Relaxed structures from a DFT study of Mo on Al's site in AlN (P63mc)

They can include metastable forms and reference structures, such as a clean host or a free molecule. Learned potentials proposed many of the starting structures, and made any amorphous part.

A periodic cell (Al31MoN32, charge -3), relaxed in r2SCAN with forces of up to 0.20 eV/Å left:
64
Lattice="7.7677 2.6908 -4.9791 -1.5535 8.0724 -4.9791 7.7677 2.6908 4.9791" pbc="T T T"
N 4.631 9.867 -7.997
N 7.783 9.746 -7.902
Al 3.056 8.999 -7.42
Al 6.178 8.96 -7.413
N 7.672 6.433 -5.602
N 4.587 6.321 -5.533
N 9.362 8.922 -5.511
N 3.068 9.012 -5.504
N 6.147 8.989 -5.54
N 10.935 11.648 -5.512
Mo 8.245 4.207 -5.086
Al 7.771 9.828 -5.061
Al 4.619 4.517 -4.955
Al 6.166 7.194 -4.955
Al 9.278 7.035 -4.924
Al 3.036 7.216 -4.938
Al 4.624 9.892 -4.943
Al 10.868 9.87 -4.928
Al 12.527 12.665 -4.924
Al -0.104 7.205 -4.843
N 7.745 9.822 -3.174
N 1.541 4.461 -3.056
N 4.624 4.506 -3.061
N 6.177 7.196 -3.061
N 12.395 7.223 -3.068
N 4.675 9.889 -3.056
N 13.924 9.871 -3.068
N 3.094 7.183 -3.035
N 9.305 7.201 -3.019
N 10.835 9.889 -3.022
N 10.986 4.53 -2.923
N 7.679 4.536 -2.845
Al 9.288 3.606 -2.705
Al -0.041 3.589 -2.46
Al 3.094 3.578 -2.48
Al 6.182 3.601 -2.47
Al 4.65 6.284 -2.461
Al 7.74 6.299 -2.47
Al 6.215 8.984 -2.48
Al 1.573 6.228 -2.406
Al 10.864 6.314 -2.434
Al 3.16 8.977 -2.406
Al 9.269 8.999 -2.441
Al 12.387 8.993 -2.445
N 1.869 0.714 -0.989
N 3.15 3.629 -0.6
N 6.166 3.591 -0.56
N 9.341 3.575 -0.595
N 4.649 6.285 -0.566
N 7.74 6.318 -0.56
N 10.823 6.326 -0.561
N 13.798 6.285 -0.622
N 6.199 8.91 -0.6
N 9.264 8.981 -0.525
Al 7.759 4.49 -0.111
Al 10.908 4.5 -0.082
Al 4.647 4.508 0.023
Al 6.187 7.174 0.023
Al 9.28 7.194 0.036
Al 3.03 1.867 0.135
N 7.724 4.51 1.815
N 10.902 4.525 1.805
Al 9.324 3.585 2.208
Al 6.192 3.623 2.519
